DFT results

crystal  symmetry  case  functional  remark  result  lab value
monoclinic CCs2O3  P21/c  -  r2SCANh  -  volume 21.1 Å³ per atom  volume 21.21 Å³/atom (diffraction)
monoclinic AlBr3  P21/c  -  r2SCAN-L  -  lattice constant a 7.541 Å; lattice constant b 7.097 Å; lattice constant c 10.331 Å; cell angle β 96.96 degrees  -
rutile O2Sn  -  -  DFT (PBE)  -  volume 12.6 Å³ per atom  volume 11.97 Å³/atom (diffraction)
CuSiO3·H2O  R-3  -  DFT (r2SCAN)  -  elastic constant C33 176 GPa; elastic constant C44 43.7 GPa; elastic constant C66 42.5 GPa  -
aragonite-type CO3Sr  -  -  vdW-DF2  -  elastic constant C33 95.0 GPa; elastic constant C44 33.2 GPa; elastic constant C66 25.3 GPa  -
Na3As-type Na3Sb  -  based on the r²SCAN-rVV10 crystal structure  hybrid DFT (HSE06)  -  theoretical least direct gap 1.04 eV  band gap 1.1 eV (hexagonal, n-type photocathode)
orthorhombic AsCr  Pnma  -  RPBE  -  isotropic shear modulus 60.4 GPa; isotropic Young's modulus 143 GPa; isotropic Poisson's ratio 0.184; elastic constant C11 136 GPa; elastic constant C12 50.2 GPa; elastic constant C13 45.5 GPa  -
tetragonal spinel LiNbO4Zn  -  -  DFT (r2SCAN)  -  electronic permittivity 4.22  -
CaNb2O6  Pbcn  -  DFT (PBE)  -  electronic permittivity 4.63  -
cementite (CFe3)  Pnma  -  DFT (PBE)  -  volume 9.4 Å³ per atom  volume 9.69 Å³/atom (240 K, diffraction)
orthorhombic AgI2O8V  Pccn  -  r2SCAN+D4  -  lattice constant a 10.683 Å; lattice constant b 17.376 Å; lattice constant c 14.086 Å  -
orthorhombic CaO3Sn  Pnma  -  HSEsol  -  theoretical band gap 4.40 eV  optical gap 4.44 eV (perovskite)
alpha-O5V2  Pmmn  -  BLYP  it relaxed far from the starting structure  formation energy -2.44 eV per atom  formation enthalpy -1551 kJ/mol (powder, 298 K, standard enthalpy quoted from the CRC Handbook)
fluorite EuF2  -  -  rev-vdW-DF2  -  lattice constant a 5.817 Å  a = 5.808 Å (fluorite type (C1))
orthorhombic O3PrSc  -  -  r2SCAN+D3  -  formation energy -3.82 eV per atom  -
CdI2-type I2Mg  -  -  DFT (PBE)  -  theoretical least direct gap 3.71 eV  -